{"compound": "cubic cerium(IV) oxide", "method": "revPBE+D3", "bulk modulus B [GPa]": 177, "measured": "bulk modulus 220 GPa (powder, high-pressure synchrotron X-ray diffraction)"}
{"compound": "rock-salt lead(II) telluride", "method": "HSEsol", "bulk modulus B [GPa]": 46, "measured": "bulk modulus 45.6 GPa (rock salt, 0 K, ultrasonic wave velocity in single crystal)"}
{"compound": "rhombohedral BiFeO3", "space_group": "R3c", "method": "PBEsol, Reuss's bound, as under hydrostatic pressure", "bulk modulus B [GPa]": 108, "measured": "bulk modulus 100 GPa (powder, synchrotron XRD in a diamond anvil cell at room temperature)"}
{"compound": "ZnSO4·7H2O", "space_group": "P212121", "method": "PBE0", "bulk modulus B [GPa]": 25}
{"compound": "scheelite-type lead(II) tungstate", "method": "PBE0", "bulk modulus B [GPa]": 71, "measured": "bulk modulus 64 GPa (scheelite, 298 K, isothermal, K' fixed at 4, high-pressure X-ray diffraction)"}
{"compound": "B27 iron monoboride", "method": "r2SCAN+D4", "bulk modulus B [GPa]": 243, "measured": "bulk modulus 248 GPa (powder, X-ray diffraction in a diamond anvil cell to 24 GPa)"}
{"compound": "zinc-blende gallium(III) phosphide", "space_group": "#216", "method": "revPBE+D3", "bulk modulus B [GPa]": 87, "measured": "bulk modulus 89 GPa (cubic)"}
{"compound": "half-Heusler BiPdLa", "method": "BEEF-vdW", "bulk modulus B [GPa]": 64}